First-principles data

infinite-layer CaFeO<sub>2</sub> (space group P4/mmm, No. 123) | GGA-PBE | mean atomic volume 11.9 Å³ per atom; vs measured: volume = 12.69 Å³/atom (diffraction)
ZrO<sub>2</sub> (space group P4/n, No. 85) | r²SCAN+rVV10 | mean atomic volume 10.9 Å³ per atom; vs measured: ZrO2 (P21/c): volume = 11.88 Å³/atom (diffraction)
MnPTe<sub>3</sub> (space group R-3, No. 148) | r²SCAN+rVV10 | mean atomic volume 29.0 Å³ per atom
SrNi<sub>3</sub>Pd<sub>2</sub>Sb<sub>3</sub> (space group Cmcm, No. 63) | r²SCAN | mean atomic volume 19.1 Å³ per atom
LiLuZnWO<sub>6</sub> (space group R3, No. 146) | r²SCAN | mean atomic volume 11.4 Å³ per atom
hexagonal RbFeBr<sub>3</sub> (space group P6<sub>3</sub>/mmc, No. 194) | r²SCAN+rVV10 | mean atomic volume 29.1 Å³ per atom
wolframite InTaO4 (space group P2/c) | GGA-PBE | mean atomic volume 12.5 Å³ per atom; vs measured: volume = 11.98 Å³/atom (diffraction)
half-Heusler TbPdSb | GGA-PBE | mean atomic volume 24.1 Å³ per atom
Li<sub>2</sub>AlGe (space group F-43m, No. 216) | r²SCAN | mean atomic volume 16.1 Å³ per atom
Th2Pt2Sn (space group P4/mbm) | r²SCAN | mean atomic volume 24.1 Å³ per atom
CsTaCl<sub>6</sub> (space group R-3, No. 148) | GGA-PBE | mean atomic volume 33.9 Å³ per atom
Fr<sub>5</sub>Co<sub>2</sub>O<sub>7</sub> (space group Fmmm, No. 69) | r²SCAN+U | mean atomic volume 27.0 Å³ per atom
CaOsSi (space group P4/nmm, No. 129), non-spin-polarized | r²SCAN | mean atomic volume 20.2 Å³ per atom
YBiO<sub>2</sub>(TeO<sub>3</sub>) (space group Cm, No. 8) | r²SCANh | mean atomic volume 15.2 Å³ per atom
YTi6Cl16 (space group P2/m) | r²SCAN+rVV10 | mean atomic volume 23.1 Å³ per atom
V<sub>4</sub>Ru<sub>2</sub>N (space group Fd-3m, No. 227) | GGA-PBEsol | mean atomic volume 12.1 Å³ per atom
Li<sub>9</sub>Sn<sub>2</sub>Si (space group P2/m, No. 10) | r²SCAN | mean atomic volume 16.8 Å³ per atom
NaUOsO<sub>6</sub> (space group Pc, No. 7) | r²SCAN+U | mean atomic volume 13.5 Å³ per atom
Ag3CuF6 (space group Fm-3m) | r²SCAN | mean atomic volume 13.9 Å³ per atom
TlInO<sub>2</sub> (space group R-3m, No. 166) | r²SCAN+rVV10 | mean atomic volume 15.2 Å³ per atom
ScV2Ga4 (space group I4/mmm) | GGA-PBE | mean atomic volume 15.7 Å³ per atom
Ti2V2Mo5C9 (space group P-6m2) | r²SCAN | mean atomic volume 9.9 Å³ per atom
Cu<sub>2</sub>PO<sub>4</sub> (space group I-42m, No. 121) | vdW-DF3-opt2 | mean atomic volume 11.8 Å³ per atom
EuPdAu<sub>4</sub> (space group R3m, No. 160) | r²SCAN | mean atomic volume 19.6 Å³ per atom
NiF<sub>3</sub> (space group R-3, No. 148) | r²SCAN | mean atomic volume 10.6 Å³ per atom
TaWB<sub>4</sub> (space group P6<sub>3</sub>mc, No. 186) | r²SCAN | mean atomic volume 9.4 Å³ per atom
Cr<sub>2</sub>Te<sub>2</sub>Cl (space group Pnma, No. 62) | r²SCAN+rVV10 | mean atomic volume 23.7 Å³ per atom
CaVH<sub>4</sub> (space group P4/mmm, No. 123) | r²SCAN | mean atomic volume 9.2 Å³ per atom
Mn3Cl8 (space group C2/m) | r²SCAN+rVV10 | mean atomic volume 23.0 Å³ per atom
ThHfTe<sub>5</sub> (space group P2<sub>1</sub>/m, No. 11) | r²SCAN+rVV10 | mean atomic volume 33.8 Å³ per atom
Zr<sub>3</sub>P (space group Pnma, No. 62) | GGA-PBEsol | mean atomic volume 19.2 Å³ per atom
PaPtSi (space group P3m1, No. 156) | r²SCAN | mean atomic volume 19.5 Å³ per atom